Crystal  Symmetry  System  Method  Formation energy from the elements [eV/atom]  measured
LaRh$_{3}$B$_{2}$  P6/mmm, #191  without spin polarization  DFT-r2SCAN  -0.72  -
Na2MoO4  Cmcm  -  DFT-r2SCAN  -2.20  Na2MoO4 (cubic, Fd-3m): formation enthalpy -1534.3 kJ/mol (298 K)
Mn4IrPt3  I4/mmm  -  DFT-PBE  -0.40  -
Pt$_{2}$Te$_{3}$  P2$_{1}$/m, #11  -  optB86b-vdW  -0.31  -
Fe15MoO24  P1  -  r²SCAN+U  -1.67  -
Mn$_{2}$F$_{5}$  Immm, #71  -  r²SCAN+U  -2.81  -
Cr2VO6  P42/mnm  -  r²SCAN+U+rVV10  -2.24  -
SiAs$_{2}$  P-42m, #111  -  r²SCAN+rVV10  0.03  SiAs2 (Pbam): formation enthalpy -11.1 kJ/mol, or -0.03835 eV/atom (298 K, direct synthesis drop calorimetry)